{"formula": "MgZnAl4O8", "sg": "F-43m", "xc": "DFT (PBEsol)", "arithmetic mean of the Voigt and Reuss shear moduli [GPa]": 101.6, "modulus of elasticity (Hill average) [GPa]": 260.1, "highest phonon frequency at q = 0 for the cell used in the calculation [1/cm]": 750.2, "ΔE_mix vs. Fd-3m MgAl2O4 and Fd-3m ZnAl2O4 [meV per atom]": -1.772, "Poisson's ratio (Voigt–Reuss–Hill average)": 0.280, "polycrystalline longitudinal sound velocity [km/s]": 9.041}
{"formula": "CaCd2As2", "sg": "P-3m1, no. 164", "xc": "PET-OMAD-S (machine-learned potential)", "arithmetic mean of the Voigt and Reuss shear moduli [GPa]": 29.59, "modulus of elasticity (Hill average) [GPa]": 75.02, "C11 [GPa]": 107.3, "C12 [GPa]": 41.63, "C13 [GPa]": 29.77, "C33 [GPa]": 76.86}
{"formula": "c-BAs", "xc": "PET-OMAD-S (machine-learned potential)", "arithmetic mean of the Voigt and Reuss shear moduli [GPa]": 107.7, "modulus of elasticity (Hill average) [GPa]": 254.8, "C11 [GPa]": 243.3, "C12 [GPa]": 79.04, "C44 [GPa]": 129.2, "highest phonon frequency at q = 0 for the cell used in the calculation [1/cm]": 727.5, "experiment": "shear modulus 128 GPa (zinc blende, single crystal, from measured elastic constants), Young's modulus 388 GPa (cubic, single crystal), C11 285 GPa (cubic, single crystal, 298 K), C12 79.5 GPa (zinc blende, single crystal, from C11 and literature bulk modulus), C44 149 GPa (cubic, single crystal, 298 K)"}
{"formula": "MgO", "xc": "DFT (PBEsol)", "arithmetic mean of the Voigt and Reuss shear moduli [GPa]": 127.7, "modulus of elasticity (Hill average) [GPa]": 303.0, "C11 [GPa]": 300.5, "C12 [GPa]": 91.72, "C44 [GPa]": 146.0, "highest phonon frequency at q = 0 for the cell used in the calculation [1/cm]": 540.6, "experiment": "shear modulus 132 GPa (ceramic, 298 K, extrapolated to zero porosity), Young's modulus 294 GPa, C11 289 GPa (single crystal, 293 K), C12 95.1 GPa (293 K), C44 160 GPa"}
{"formula": "KScO2", "sg": "R-3m, no. 166", "xc": "PET-OMAD-S (machine-learned potential)", "arithmetic mean of the Voigt and Reuss shear moduli [GPa]": 63.92, "modulus of elasticity (Hill average) [GPa]": 158.6, "C11 [GPa]": 220.8, "C12 [GPa]": 62.23, "C13 [GPa]": 40.31, "C33 [GPa]": 194.7}
{"formula": "MoSiC2", "sg": "R3m, no. 160", "xc": "PET-OMAD-S (machine-learned potential)", "arithmetic mean of the Voigt and Reuss shear moduli [GPa]": 83.34, "modulus of elasticity (Hill average) [GPa]": 221.4, "C11 [GPa]": 331.9, "C12 [GPa]": 132.8, "C13 [GPa]": 147.7, "C33 [GPa]": 430.5}
{"formula": "pyrite FeS2", "sg": "Pa-3", "xc": "DFT (PBEsol)", "arithmetic mean of the Voigt and Reuss shear moduli [GPa]": 151.8, "modulus of elasticity (Hill average) [GPa]": 356.8, "C11 [GPa]": 455.9, "C12 [GPa]": 46.54, "C44 [GPa]": 124.1, "experiment": "shear modulus 132.5 GPa (pyrite), Young's modulus 286.8 GPa (pyrite, 298 K, average value), C11 361 GPa (cubic, single crystal), C12 31 GPa (single crystal, ultrasonic), C44 105.2 GPa (pyrite, single crystal, 298 K)"}
{"formula": "double perovskite Cs2AgInBr6", "sg": "Fm-3m, no. 225", "case": "on the lattice of Cs2AgBiBr6", "xc": "r2SCAN meta-GGA", "arithmetic mean of the Voigt and Reuss shear moduli [GPa]": 3.19, "modulus of elasticity (Hill average) [GPa]": 8.99, "C11 [GPa]": 17.12, "C12 [GPa]": 16.28, "C44 [GPa]": 8.70}
{"formula": "TaW2N3", "sg": "P-62m", "xc": "DFT (PBEsol)", "arithmetic mean of the Voigt and Reuss shear moduli [GPa]": 201.6, "modulus of elasticity (Hill average) [GPa]": 516.1, "C11 [GPa]": 686.6, "C12 [GPa]": 207.1, "C13 [GPa]": 237.2, "C33 [GPa]": 794.1}
{"formula": "CdCSe3", "sg": "R-3c, no. 167", "xc": "SevenNet-0+D3(BJ) (machine-learned potential)", "arithmetic mean of the Voigt and Reuss shear moduli [GPa]": 8.95, "modulus of elasticity (Hill average) [GPa]": 25.23, "C11 [GPa]": 62.95, "C12 [GPa]": 46.87, "C13 [GPa]": 40.54, "C33 [GPa]": 47.72}
{"formula": "rock-salt PbTe", "xc": "DFT (PBEsol)", "arithmetic mean of the Voigt and Reuss shear moduli [GPa]": 27.12, "modulus of elasticity (Hill average) [GPa]": 67.77, "C11 [GPa]": 125.6, "C12 [GPa]": 4.73, "C44 [GPa]": 14.79, "highest phonon frequency at q = 0 for the cell used in the calculation [1/cm]": 81.36, "experiment": "shear modulus 21.1 GPa (300 K, ultrasonic pulse-echo), Young's modulus 54.1 GPa (rock salt, ultrasonic sound velocity), C11 107.2 GPa (single crystal, 298 K, adiabatic), C12 7.64 GPa (altaite, 298 K), C44 13.43 GPa (single crystal, 303.2 K)"}
{"formula": "CsK3Br4", "sg": "Pm-3m, no. 221", "xc": "PET-OMAD-S (machine-learned potential)", "arithmetic mean of the Voigt and Reuss shear moduli [GPa]": 6.92, "modulus of elasticity (Hill average) [GPa]": 17.70, "highest phonon frequency at q = 0 for the cell used in the calculation [1/cm]": 118.6, "ΔE_mix vs. Fm-3m KBr and Fm-3m CsBr [meV per atom]": 27.63, "Poisson's ratio (Voigt–Reuss–Hill average)": 0.278, "polycrystalline longitudinal sound velocity [km/s]": 2.720}
{"formula": "Hf3TiNi4Sn4", "sg": "P-43m, no. 215", "xc": "PET-OMAD-S (machine-learned potential)", "arithmetic mean of the Voigt and Reuss shear moduli [GPa]": 69.44, "modulus of elasticity (Hill average) [GPa]": 175.0, "highest phonon frequency at q = 0 for the cell used in the calculation [1/cm]": 239.4, "ΔE_mix vs. F-43m HfNiSn and F-43m TiNiSn [meV per atom]": 6.544, "Poisson's ratio (Voigt–Reuss–Hill average)": 0.260, "polycrystalline longitudinal sound velocity [km/s]": 4.644}
{"formula": "HfNbC2", "sg": "P-3m1, no. 164", "xc": "MACE-MPA-0 (machine-learned potential)", "arithmetic mean of the Voigt and Reuss shear moduli [GPa]": 110.7, "modulus of elasticity (Hill average) [GPa]": 288.0, "C11 [GPa]": 373.4, "C12 [GPa]": 149.3, "C13 [GPa]": 160.7, "C33 [GPa]": 499.5}
{"formula": "rutile GeO2", "xc": "PET-OMAD-S (machine-learned potential)", "arithmetic mean of the Voigt and Reuss shear moduli [GPa]": 128.0, "modulus of elasticity (Hill average) [GPa]": 323.4, "C11 [GPa]": 281.2, "C12 [GPa]": 181.1, "C13 [GPa]": 164.7, "C33 [GPa]": 528.9, "experiment": "shear modulus 150.8 GPa (rutile structure, 298 K, isotropic average), Young's modulus 378 GPa (tetragonal), C11 337.2 GPa (rutile structure, 298 K), C12 188.2 GPa (rutile structure, 298 K), C13 187.4 GPa (single crystal, ultrasonics), C33 599.4 GPa (single crystal, ultrasonics)"}
{"formula": "BN", "sg": "F-43m", "xc": "DFT (PBEsol)", "arithmetic mean of the Voigt and Reuss shear moduli [GPa]": 388.2, "modulus of elasticity (Hill average) [GPa]": 872.0, "C11 [GPa]": 792.2, "C12 [GPa]": 182.2, "C44 [GPa]": 456.2, "experiment": "shear modulus 399 GPa (zincblende, single crystal, Brillouin scattering), Young's modulus 850 GPa (cubic, polycrystal, bulk, 100 nm indent depth, nanoindentation), C11 820 GPa (cubic (c-BN)), C12 190 GPa, C44 480 GPa"}
{"formula": "trigonal LiNbO3", "case": "at 4 GPa", "xc": "DFT (PBEsol)", "arithmetic mean of the Voigt and Reuss shear moduli [GPa]": 73.68, "modulus of elasticity (Hill average) [GPa]": 187.1, "C11 [GPa]": 228.1, "C12 [GPa]": 77.93, "C13 [GPa]": 88.37, "experiment": "LiNbO3 (R3c) at ambient pressure: shear modulus 68 GPa, Young's modulus 170 GPa, C11 198.86 GPa (single crystal, constant field); LiNbO3 (trigonal, R3c) at ambient pressure: C12 53 GPa (single crystal, 298 K), C13 75 GPa (single crystal, 293 K, ultrasonic)"}
{"formula": "rock-salt AgCl", "xc": "PET-OMAD-S (machine-learned potential)", "arithmetic mean of the Voigt and Reuss shear moduli [GPa]": 7.98, "modulus of elasticity (Hill average) [GPa]": 22.80, "C11 [GPa]": 75.24, "C12 [GPa]": 42.49, "C44 [GPa]": 4.71, "highest phonon frequency at q = 0 for the cell used in the calculation [1/cm]": 187.5, "experiment": "shear modulus 8.1 GPa (rocksalt), Young's modulus 20 GPa, C11 60 GPa (NaCl structure), C12 36 GPa (single crystal, 298 K), C44 6.2 GPa (295 K)"}
{"formula": "hexagonal close-packed Y", "xc": "DFT (PBEsol)", "arithmetic mean of the Voigt and Reuss shear moduli [GPa]": 27.15, "modulus of elasticity (Hill average) [GPa]": 67.14, "C11 [GPa]": 76.98, "C12 [GPa]": 24.39, "C13 [GPa]": 23.67, "C33 [GPa]": 85.04, "experiment": "shear modulus 25.8 GPa (hcp), Young's modulus 64.1 GPa (275 K), C11 77.9 GPa (hcp, single crystal, 300 K), C12 28.5 GPa (hexagonal, single crystal, 298 K, adiabatic), C13 21 GPa (hcp, single crystal, 350 K), C33 76.9 GPa (hexagonal, single crystal, 298 K, adiabatic)"}
{"formula": "chalcopyrite CuAlS2", "xc": "DFT (PBEsol)", "arithmetic mean of the Voigt and Reuss shear moduli [GPa]": 35.92, "modulus of elasticity (Hill average) [GPa]": 95.20, "C11 [GPa]": 119.5, "C12 [GPa]": 73.87, "C13 [GPa]": 76.82, "C33 [GPa]": 123.0}
{"formula": "Sn2GeSi", "sg": "P-4m2, no. 115", "xc": "GFN1-xTB (tight binding)", "arithmetic mean of the Voigt and Reuss shear moduli [GPa]": 15.84, "modulus of elasticity (Hill average) [GPa]": 43.99, "C11 [GPa]": 82.78, "C12 [GPa]": 60.32, "C13 [GPa]": 55.31, "C33 [GPa]": 84.05}
{"formula": "TiPtAl2", "sg": "P3m1", "xc": "r2SCAN meta-GGA", "arithmetic mean of the Voigt and Reuss shear moduli [GPa]": 57.96, "modulus of elasticity (Hill average) [GPa]": 152.3, "C11 [GPa]": 200.9, "C12 [GPa]": 103.0, "C13 [GPa]": 86.85, "C33 [GPa]": 278.1}
{"formula": "ZnHgSe2", "sg": "P-4m2, no. 115", "xc": "DFT (PBEsol)", "arithmetic mean of the Voigt and Reuss shear moduli [GPa]": 19.60, "modulus of elasticity (Hill average) [GPa]": 52.79, "highest phonon frequency at q = 0 for the cell used in the calculation [1/cm]": 202.2, "ΔE_mix vs. F-43m ZnSe and F-43m HgSe [meV per atom]": 17.18, "Poisson's ratio (Voigt–Reuss–Hill average)": 0.347, "polycrystalline longitudinal sound velocity [km/s]": 3.480}
{"formula": "CdZnS2", "sg": "P-4m2, no. 115", "case": "-1.2% biaxial strain in the (001) plane", "xc": "DFT (PBEsol)", "arithmetic mean of the Voigt and Reuss shear moduli [GPa]": 23.77, "modulus of elasticity (Hill average) [GPa]": 64.32, "C11 [GPa]": 111.1, "C12 [GPa]": 40.27, "C13 [GPa]": 63.52}
{"formula": "rutile-type SiO2", "xc": "PET-OMAD-S (machine-learned potential)", "arithmetic mean of the Voigt and Reuss shear moduli [GPa]": 203.4, "modulus of elasticity (Hill average) [GPa]": 491.7, "C11 [GPa]": 401.3, "C12 [GPa]": 190.9, "C13 [GPa]": 179.9, "C33 [GPa]": 687.0, "experiment": "shear modulus 228 GPa (Brillouin scattering), Young's modulus 536.2 GPa (single crystal, Hill average of measured single-crystal constants), C11 453 GPa (stishovite (rutile structure), 298 K), C12 199 GPa (single crystal, Brillouin scattering), C13 203 GPa (stishovite (rutile structure), 298 K), C33 775 GPa (stishovite, Brillouin scattering)"}
{"formula": "Zr2RuN", "sg": "P63/mmc, no. 194", "xc": "PET-MAD-S 1.6 (machine-learned potential)", "arithmetic mean of the Voigt and Reuss shear moduli [GPa]": 85.62, "modulus of elasticity (Hill average) [GPa]": 223.7, "C11 [GPa]": 324.1, "C12 [GPa]": 101.5, "C13 [GPa]": 129.7, "C33 [GPa]": 367.6}
{"formula": "zinc-blende BP", "case": "at 10 GPa", "xc": "DFT (PBEsol)", "arithmetic mean of the Voigt and Reuss shear moduli [GPa]": 175.7, "modulus of elasticity (Hill average) [GPa]": 410.4, "C11 [GPa]": 390.3, "C12 [GPa]": 113.8, "C44 [GPa]": 206.3, "experiment": "BP (F-43m) at ambient pressure: shear modulus 136 GPa, Young's modulus 324 GPa, C11 315 GPa (293 K), C12 83 GPa (single crystal, picosecond interferometry at room temperature); BP (zincblende, F-43m) at ambient pressure: C44 160 GPa (298 K, Brillouin scattering)"}
{"formula": "scheelite-type SrMoO4", "sg": "I41/a, no. 88", "xc": "DFT (PBEsol)", "arithmetic mean of the Voigt and Reuss shear moduli [GPa]": 33.64, "modulus of elasticity (Hill average) [GPa]": 87.31, "C11 [GPa]": 120.2, "C12 [GPa]": 61.89, "C13 [GPa]": 46.10, "C33 [GPa]": 104.3, "experiment": "shear modulus 36.37 GPa (298 K, Hill average from single-crystal elastic constants, ultrasonic pulse), Young's modulus 87 GPa, C11 119 GPa (tetragonal, single crystal, 298 K), C12 62 GPa (ultrasound velocities), C13 44.4 GPa (tetragonal), C33 104 GPa (tetragonal, single crystal, 298 K)"}
{"formula": "K2HF", "sg": "P4/mmm, no. 123", "xc": "PET-OMAD-S (machine-learned potential)", "arithmetic mean of the Voigt and Reuss shear moduli [GPa]": 13.91, "modulus of elasticity (Hill average) [GPa]": 34.07, "highest phonon frequency at q = 0 for the cell used in the calculation [1/cm]": 702.5, "ΔE_mix vs. Fm-3m KF and Fm-3m KH [meV per atom]": 6.196, "Poisson's ratio (Voigt–Reuss–Hill average)": 0.225, "polycrystalline longitudinal sound velocity [km/s]": 4.376}
{"formula": "CdBeSSe", "sg": "R3m, no. 160", "xc": "PET-OMAD-S (machine-learned potential)", "arithmetic mean of the Voigt and Reuss shear moduli [GPa]": 26.82, "modulus of elasticity (Hill average) [GPa]": 70.64, "C11 [GPa]": 96.81, "C12 [GPa]": 41.58, "C13 [GPa]": 42.11, "C33 [GPa]": 141.5}
{"formula": "rock-salt NaI", "xc": "DFT (PBEsol)", "arithmetic mean of the Voigt and Reuss shear moduli [GPa]": 9.12, "modulus of elasticity (Hill average) [GPa]": 23.23, "C11 [GPa]": 36.03, "C12 [GPa]": 7.57, "C44 [GPa]": 6.72, "Poisson's ratio (Voigt–Reuss–Hill average)": 0.273, "experiment": "shear modulus 8.59 GPa, Young's modulus 22 GPa, C11 30.07 GPa (cubic, single crystal, 300 K), C12 9.12 GPa (single crystal, 300 K), C44 7.2 GPa (single crystal), Poisson's ratio 0.28"}
{"formula": "TaTi2B6", "sg": "R-3m, no. 166", "xc": "PET-OMAD-S (machine-learned potential)", "arithmetic mean of the Voigt and Reuss shear moduli [GPa]": 236.5, "modulus of elasticity (Hill average) [GPa]": 535.1, "highest phonon frequency at q = 0 for the cell used in the calculation [1/cm]": 888.5, "ΔE_mix vs. P6/mmm TiB2 and P6/mmm TaB2 [meV per atom]": -32.43, "Poisson's ratio (Voigt–Reuss–Hill average)": 0.132, "polycrystalline longitudinal sound velocity [km/s]": 8.709}